With r2SCAN, we obtain for an Ir substitutional on Mo (Ir_Mo) in D019 MoCo3 (on 1 of 6 sublattice sites) a lattice constant a of 5.062 Å, a lattice constant c of 4.106 Å, a mean distance from the doped site to its 12 nearest neighbours of 2.533 Å and a change in volume per atom of 0.407 %.
With r2SCAN, we obtain for cubic NiAg7Au4In4 (P-43m) a density of 11.91 g/cm³, a mean distance to the nearest neighbour of 2.798 Å, a lattice constant a of 6.599 Å, a mean distance from Ni to its 8 nearest neighbours of 2.744 Å and a mean distance from Ag to its 8 nearest neighbours of 2.875 Å.
With PBEsol, we obtain for a Mo substitutional on Al (Mo_Al) in cubic PdAl2 (Fm-3m) (on 1 of 32 sublattice sites) (remark: doubtful) a substitution energy of 2.75 eV.
Calculations on Pb substituting for Cu in PtCu3 (Pm-3m) (1 in 24) with PBEsol yield a substitution energy of 0.55 eV.
Calculations on monoclinic Mg8In3(100) (C2/m) (slab thickness = 14.4 Å) with LDA yield a work function of 3.80 eV.
Calculations on monoclinic AlGaS2Te (Cm) with BEEF-vdW yield a computed band gap of 0.00 eV.
With r2SCAN, we obtain for tetragonal ScPd5Sb (P4/mmm) a lattice constant a of 4.053 Å and a lattice constant c of 7.324 Å.
Calculations on orthorhombic Ni7LiCu4 (Pmm2) with r2SCAN yield a formation energy of 0.03 eV/atom.
With LDA, we obtain for tetragonal CaPdAgSi2(100) (I-4m2) (slab thickness = 6.3 Å) (remark: doubtful) a density of states within about 0.2 eV of the Fermi level of 0.625 states/eV per atom.
Calculations on tetragonal MgZr3 (P4/mmm) with PBEsol yield a density of states within about 0.4 eV of the Fermi level of 1.014 states/eV per atom.
With HSEsol, we obtain for tetragonal Ag3CuAl2(110) (P4mm) (slab thickness = 10.7 Å) (remark: doubtful: it includes the strain energy of another functional's geometry) a surface energy of 1.16 J/m2.
Calculations on a Pb substitutional on Ge (Pb_Ge) in tetragonal ordered MoGe0.5Si1.5 (P4mm) (on 1 of 4 sublattice sites) with vdW-DF3-opt2 yield a density of states within about 0.4 eV of the Fermi level of 0.175 states/eV per atom.
With rev-vdW-DF2, we obtain for an ultrathin sheet of monoclinic In3GaSe2S2 (Pm) (layer number N = 1) a formation energy of -0.50 eV/atom.
With r2SCAN, we obtain for a Hf substitutional on Ti (Hf_Ti) (12-fold site) in trigonal Ti6MnP2 (P31m) (on 1 of 18 sublattice sites) (remark: doubtful: the cells may differ in a second way, such as a distortion that only some of them made, so their differences needn't come from the stated change) a density of states within about 0.4 eV of the Fermi level of 0.803 states/eV per atom.
With r2SCAN, we obtain for an Al substitutional on Pb (Al_Pb) (site 2 of 3) in monoclinic Pb3TiO5 (P21) (on 1 of 12 sublattice sites) a net spin moment of the cell of 1 μB.
Calculations on a neutral Y-site vacancy (V_Y) (14-fold site) in hexagonal Y6NiIn2 (P-62m) (periodic cell with 27 atoms) with r2SCAN+SOC yield a density of states within about 0.4 eV of the Fermi level of 1.115 states/eV per atom.
Calculations on a neutral O-site vacancy (V_O) (site 4 of 4) in monoclinic HfGe3O8 (P2/m) (periodic cell with 48 atoms) with DD-r2SCANH yield a computed widest gap near the Fermi level of 3.614 eV and a computed gap between filled and empty levels of 3.614 eV.
Calculations on tetragonal AuAg8(100) (I4/mmm) (slab thickness = 8.6 Å) with EAM (force field) yield a surface energy of 1.05 J/m2.
With SCAN+rVV10, we obtain for an ultrathin sheet of triclinic ordered SnS1.5Se0.5 (P-1) (2 ML) a computed smallest direct gap of 1.528 eV.
With HSE06, we obtain for a neutral Ti-site vacancy (V_Ti) (10-fold site) in rhombohedral Ti2PtNiSi2 (R3m) (24-atom host supercell, chemical potentials taken from the elemental phases) (remark: doubtful: it includes the strain energy of another functional's geometry) a formation energy of 5.17 eV.
Calculations on WMo3S3Se5 (Pm) with r2SCAN+D3(BJ) yield a lattice constant a of 5.626 Å, a lattice constant b of 3.251 Å and a lattice constant c of 12.84 Å.
Calculations on orthorhombic SrAu2SnSe4 (I222) with OFR2 (remark: doubtful) yield a mean electron effective mass of 0.51 m_e.
Calculations on a sheet of GaS (C2/m) (3 layers) with r2SCAN+D3(BJ) yield an ionization energy of 5.98 eV. Measurements on GaS (P63/mmc) find an ionisation energy of 6.5 eV (ultraviolet photoemission in ultrahigh vacuum).
With HSE06+D3, we obtain for an ultrathin sheet of monoclinic CdClI (P21/m) (layer number N = 1) a cleavage energy of 0.12 J/m2.
Calculations on a neutral As-site vacancy (V_As) in hexagonal SrAuAs (P63/mmc) (periodic cell with 24 atoms) with MS-PBEl (remark: doubtful) yield a net spin moment of the cell of 0.485 μB and a largest spin moment on one atom of 0.020 μB.
Calculations on the (100) surface of La4CoCl5 (C2/m) (16.0 Å film) with LDA (remark: doubtful: the gap is so narrow that the bands may be crossed or inverted) yield a computed smallest direct gap of 0.154 eV.
Calculations on a neutral Cu-site vacancy (V_Cu) (site 2 of 3) in monoclinic Cu4Te2S (P21/m) (28-atom host supercell, chemical potentials taken from the elemental phases) with PET-OMat-S (machine-learned potential) yield a formation energy of 0.50 eV.
Calculations on an ultrathin sheet of orthorhombic InSbTe3 (Pnma) (3 ML) with rVV10 yield a hole mass (harmonic mean over directions) of 0.314 m_e.
Calculations on a neutral Pt vacancy in PtNi3Al4 (I4/mmm) (32-atom cell, from the pure elements) with PBEsol yield a formation energy of 2.00 eV.
With PBEsol, we obtain for monoclinic FrAsSe3 (P21) a bulk modulus of 14 GPa.
With r2SCAN+rVV10, we obtain for a neutral P vacancy (next to 3 Cu) in Sr2CoCuP2 (P-6m2) (24-atom cell) a density of states within about 0.4 eV of the Fermi level of 0.468 states/eV per atom, a spin polarisation near the Fermi level of -49.33 % and a largest spin moment on one atom of 1.288 μB.
Calculations on a neutral C-on-N antisite (C_N) in tetragonal Al4CN2O (I-42m) (periodic cell with 40 atoms) with PBEsol yield a net spin moment of the cell of 1 μB and a largest spin moment on one atom of 0.271 μB.